Simulation summary

1. Sr3Sc2O5I2 (Cmcm): r2SCAN+rVV10 (remark: or more) electron effective mass in the heaviest direction 50 m_e, largest principal effective mass of holes 50 m_e
2. K2RhC6Sb2 (P-3m1): phonons alone in r2SCAN, at 300 K r2SCAN electron mean free path at 300 K 14.7 nm
3. hexagonal ZIS (P6_3mc): HSE06 calculated VBM–CBM gap 1.08 eV; vs experimental value: band gap 2.4 eV (hexagonal, powder, UV-vis diffuse reflectance)
4. Ta2N3 (P-4m2): r2SCAN, for the best-conducting or the mean polarisation photon energy at which the imaginary part of the interband dielectric function reaches 1 (highest-conductivity polarization or polarization average) 1.52 eV, lowest plasmon energy (best-conducting or mean polarization) 1.32 eV